First-principles data

Q: What does PBEsol give for Sr₁₂Ag₂MgIn (Cmmm)?
A: The density of states within about 0.4 eV of the Fermi level is 1.010 states/eV per atom.

Q: What does optB88-vdW give for Cu3AsTe4 (I-42m)?
A: The density of states within about 0.2 eV of the Fermi level is 0.493 states/eV per atom.

Q: What does r2SCAN give for In₃Al₂P₃As₂ (R3m) (biaxially strained by -2.4% in the (0001) plane) (remark: doubtful)?
A: The electron effective mass is 0.11 m_e.

Q: What does r2SCAN give for MnGe (manganese monogermanide) (P6/mmm) (ferromagnetic configuration)?
A: The computed band gap is 0.00 eV.
In experiments on MnGe (P213), the band gap is 0 eV (a metal, no gap).